cubic Co4MoNb (space group F-43m) was studied in r2SCAN, where its formation energy equals 0.1 eV/atom.
The (11-20) face of hexagonal IrMo (space group P-6m2) (5.5 Å thick) was studied in LDA, where its work function equals 4.8 eV.
monoclinic SnIn4GeSi2O14 (space group Cm) was studied in PBEsol (remark: doubtful), where its hole mass (harmonic mean over directions) equals 2.857 m_e.
The (111) face of L12 In3Sc (10.3 Å thick) was studied in LDA (remark: doubtful), where its density of states within about 0.2 eV of the Fermi level equals 0.559 states/eV per atom.
Within LAK, Co3Pt2Al (space group P2/m) is found to have a density of states within about 0.4 eV of the Fermi level of 0.551 states/eV per atom, a spin polarisation near the Fermi level of -51.83 % and a largest spin moment on one atom of 2.206 μB.
monoclinic HfMg2GeO6 (space group Cm) was studied in PBEsol (remark: doubtful: the cell and its end members may not have kept one structure), where its energy of mixing from MgGeO3 and MgHfO3 in the C2/m structure equals 40.33 meV/atom.
The (11-20) face of trigonal AlIn2P2As (space group P3m1) (8.3 Å thick) was studied in PBEsol, where its calculated band gap equals 1.3 eV.
Neutral interstitial boron in TiP-type ZrAs (space group P6_3/mmc) (supercell size: 32 atoms, chemical potential limit: As-rich) was studied in PET-MAD-S 1.6 (machine-learned potential), where its formation energy equals 1.7 eV.
monoclinic SiGe (space group Pm) was studied in PBE, where its formation energy equals 0.0 eV/atom.
The (11-20) face of trigonal Ge2SbAuTe5 (space group P3m1) (6.5 Å thick) was studied in PBE, where its ionization potential equals 4.4 eV.
A neutral vacancy on the germanium sublattice in A15 Ta3Ge (supercell size: 32 atoms) was studied in r2SCAN, where its density of states within about 0.4 eV of the Fermi level equals 0.920 states/eV per atom.
alpha-Co2Si was studied in MACE-MPA-0 (machine-learned potential), where its formation energy equals -0.5 eV/atom. Experiment gives it a formation enthalpy of -0.399 eV/atom (298 K).
Within LDA, the (10-11) face of rhombohedral Ge3Si (space group R-3m) (6.8-Å-thick slab passivated with hydrogen) is found to have an ionization potential of 4.9 eV.
tetragonal TiHfO4 (space group I-4m2) was studied in r2SCAN+rVV10 (remark: doubtful: it includes the strain energy of another functional's geometry), where its formation energy equals -3.6 eV/atom. Experiment gives TiHfO4 (orthorhombic alpha-PbO2 type, disordered, Pbcn) a formation enthalpy of -2034 kJ/mol (powder, 298 K, oxide-melt solution calorimetry with tabulated oxide enthalpies).
P substituting for Si (site 5 of 5) in SnSi5C6 (space group P3m1) (1 in 15) was studied in RPBE (remark: doubtful), where its net spin moment of the cell equals 0.241 μB and its largest spin moment on one atom equals 0.034 μB.
Within PBE+D3(BJ), a sheet of SnPtSe4 (space group C2/m) (2 layers) is found to have a cleavage energy of 0.4 J/m2.
Within PBE, a two-dimensional structure of CuSr2O2I2 is found to have a lattice constant a of 4.064 Å and a height between the outermost atoms of 6.903 Å.
Within optB88-vdW, Ti2HfSnS8 (space group C222) (remark: doubtful: the gap is so narrow that the bands may be inverted) is found to have an electron effective mass of 0.38 m_e.
Within optB86b-vdW, the (100) face of orthorhombic PdSeS (space group Pca2_1) (11.4 Å thick) (remark: doubtful: it includes the strain energy of another functional's geometry) is found to have a surface energy of 0.9 J/m2.
Substitutional silver on the silicon site (site 1 of 2) in orthorhombic GeSi3O8 (space group Cmmm) (1 of 6 replaced) was studied in revTPSS, where its calculated gap between filled and empty levels equals 0.000 eV.
Within PBE, As substituting for S in Cd2SSe (space group R-3m) (12.5% As) (remark: doubtful: the cells may differ in a second way, such as a distortion that only some of them made, so their differences needn't come from the stated change) is found to have a lattice constant a of 3.981 Å, a lattice constant c of 39.56 Å, a mean distance from the doped site to its 6 nearest neighbours of 2.799 Å and a change in volume per atom of 1.783 %.
The (0001) surface of D019 Fe3Ga (space group P63/mmc) (8.2 Å film) was studied in PBEsol, where its density of states within about 0.2 eV of the Fermi level equals 0.825 states/eV per atom, its spin polarisation near the Fermi level equals -42.95 % and its largest spin moment on one atom equals 2.448 μB.
Within PBEsol, a slab model of the (111) surface of Cd3Nb (with a thickness of about 12 Å) is found to have a density of states within about 0.2 eV of the Fermi level of 1.050 states/eV per atom.
trigonal AlGa2P2As (space group P3m1) was studied in rSCAN, where its electron effective mass equals 0.38 m_e.
Within r2SCAN, the (110) face of orthorhombic NiCoFe2 (space group Pmmm) (8.1 Å thick) is found to have a density of states within about 0.2 eV of the Fermi level of 0.947 states/eV per atom, a spin polarisation near the Fermi level of -71.37 % and a largest spin moment on one atom of 2.992 μB.
Within HSE06@PBE, orthorhombic SrCsBr3 (space group Pnma) is found to have a calculated band gap of 5.8 eV.
The (11-20) face of trigonal PdPtSbSn (space group P3m1) (4.1 Å thick) was studied in PBEsol, where its surface energy equals 0.8 J/m2.
Substitutional vanadium on the molybdenum site in hexagonal MoTiN2 (space group P6_3/mmc) (1 of 8 replaced) was studied in r2SCAN+SOC, where its density of states within about 0.4 eV of the Fermi level equals 0.563 states/eV per atom.
monoclinic V2TiWO8 (space group Pm) was studied in LDA (remark: doubtful: it includes the strain energy of another functional's geometry), where its formation energy equals -2.8 eV/atom.
Within PBEsol, the (100) face of orthorhombic NbTiO4 (space group Imm2) (5.9 Å thick) is found to have a calculated band gap of 0.0 eV.
Within LDA, the (001) surface of ZrGeO4 (space group I41/a) (7.9 Å film) (remark: doubtful: it includes the strain energy of another functional's geometry) is found to have a surface energy of 1.6 J/m2.
Within LDA, a neutral Ga interstitial in In3GaSe3S (space group P3m1) (32-atom cell, from the pure elements) (remark: doubtful: it includes the strain energy of another functional's geometry) is found to have a formation energy of 1.0 eV.